Experiment gives Cd3P2 (P42/nmc) a = 8.746, c = 12.28 Å (tetragonal). According to r²SCAN, tetragonal Cd3P2 has an a-axis lattice constant of 8.788 Å and a c lattice constant of 12.341 Å.
In the lab, Sn4Ni3 (C2/m) shows a volume of 17.86 Å³/atom (diffraction). At the B3LYP level, Sn4Ni3 (space group No. 12) shows a cell volume per atom of 18.6 Å³/atom.
Experimentally, Fe2GeO4 (Fd-3m) has a volume of 10.63 Å³/atom (diffraction). According to GGA-PBE, spinel Fe2GeO4 has a cell volume per atom of 10.8 Å³/atom.
As measured, CrYO4 (I41/amd) has a volume of 13.17 Å³/atom (diffraction). At the PBE+D3 level, CrYO4 (space group No. 141) (remark: D3 may have made this false) shows a cell volume per atom of 13.5 Å³/atom.
Experimentally, SbO2 (Pna21) has a volume of 12.90 Å³/atom (diffraction). According to GGA-PBE, SbO2 (space group Pna21) has a cell volume per atom of 13.6 Å³/atom.
Measurements on B4C (R-3m) find a formation enthalpy of -0.148 eV/atom (298 K). According to B3LYP, B4C (space group No. 8) has a formation energy from the elements of -0.14 eV per atom.
Measurements on MoN (P63mc) find a volume of 10.01 Å³/atom (diffraction). According to revPBE, delta-MoN (space group P63mc) has a cell volume per atom of 10.2 Å³/atom.
As measured, Na2Ga2GeS6 (Fdd2) has a = 12.405, b = 22.73, c = 7.274 Å (293 K, diffraction, on the paper's own axes). According to HSE, Na2Ga2GeS6 (space group Fdd2) has an a-axis lattice constant of 12.574 Å, a lattice constant b of 22.770 Å and a c lattice constant of 7.416 Å.